## Ag<sub>2</sub>HgGeTe<sub>3</sub>S (#8)
HSE06 results
calculated band gap: 0.75 eV

## orthorhombic perovskite neodymium cobaltate
r2SCAN results
bulk modulus: 198 GPa
observed: bulk modulus = 165 GPa (295 K, lattice parameters under high pressure)

## LaNiSb (P63/mmc)
r2SCAN results
bulk modulus: 88 GPa

## Pr<sub>2</sub>PdO<sub>4</sub> (#139)
r2SCAN results
bulk modulus: 145 GPa

## AgZn<sub>2</sub>AlTeS<sub>3</sub> (#31)
r2SCAN results
net magnetic moment: 0.00 μB/atom

## Li<sub>2</sub>Ba<sub>2</sub>CdTe<sub>2</sub>SeF<sub>2</sub> (1 0 5) surface (#44)
r2SCAN results
remark: may be polar
surface energy: 0.41 J/m2

## Sc<sub>3</sub>Hf<sub>2</sub>N<sub>5</sub> (#12)
r2SCAN results
shear modulus: 185 GPa
Young's modulus: 441 GPa

## BaAuSb (#216)
r2SCANh results
volume: 32.1 Å³/atom
observed: BaAuSb (P63/mmc): volume = 30.26 Å³/atom (293 K, diffraction)

## Ba<sub>2</sub>CaBiO<sub>6</sub> (#225)
r2SCAN+rVV10 results
density: 6.43 g/cm³
cohesive energy: 4.94 eV/atom
states at Fermi level: 0.60 per eV per atom

## ThZrMn18Co20 (I4/m)
r2SCAN results
density: 8.47 g/cm³
energy above competing phases: 73 meV/atom
cohesive energy: 4.24 eV/atom
states at Fermi level: 0.60 per eV per atom

## Zn2SnSiP4 (I-4)
r2SCAN results
density: 4.03 g/cm³
energy above competing phases: 9 meV/atom
cohesive energy: 3.38 eV/atom

## Ir<sub>10</sub>Cu<sub>2</sub>Au<sub>16</sub>Be<sub>12</sub>Cd<sub>2</sub>Al<sub>3</sub> (#12)
r2SCAN results
volume: 13.7 Å³/atom

## Rb2BaAu4 (I-42d)
r2SCAN results
density: 7.41 g/cm³
energy above competing phases: 134 meV/atom
cohesive energy: 2.86 eV/atom

## Al<sub>3</sub>AsP<sub>2</sub> (#9)
r2SCAN+rVV10 results
formation energy: -0.68 eV/atom

## Rb<sub>2</sub>GdScO<sub>4</sub> (#57)
HSE06 results
calculated band gap: 5.03 eV

## AgPdTe<sub>4</sub> (#164)
optB86b-vdW results
volume: 25.4 Å³/atom